| compound | space group | functional | remark | result | experimental value |
|---|---|---|---|---|---|
| WC-type niobium(III) nitride | - | hybrid DFT (HSE06) | - | calculated band gap 0.0 eV | NbN (δ, cubic, Fm-3m): band gap 0 eV (a metal, no gap) |
| Hf3Te4S | P-3m1 | r2SCAN+rVV10 | - | net magnetic moment 0.0 μB/atom | - |
| Ca3P4Si2 | P21/c | DFT (r2SCAN) | - | bulk modulus 62 GPa | - |
| EuSe3Si | P-1 | r2SCAN+rVV10 | the magnetic order is undecided | net magnetic moment 1.4 μB/atom | - |
| Cd(OH)2 (cadmium dihydroxide) | Pmn21 | r2SCAN+D4 | - | volume 10 Å³/atom | Cd(OH)2 (Cm): volume 9.85 Å³/atom (diffraction) |
| ringwoodite (dimagnesium silicate) | - | DFT (r2SCAN) | - | shear modulus 128.8 GPa; Young's modulus 316 GPa | shear modulus 119 GPa (ringwoodite); Mg2SiO4 (orthorhombic, Pnma): Young's modulus 201 GPa (polycrystal, 293 K) |
| Co3CuNiPt | C2 | DFT (r2SCAN) | - | lead of parallel spins over the best other order 103 meV per magnetic atom | - |
| AlNi6Ta | Fm-3m | DFT (r2SCAN) | - | formation energy -0.4 eV/atom | - |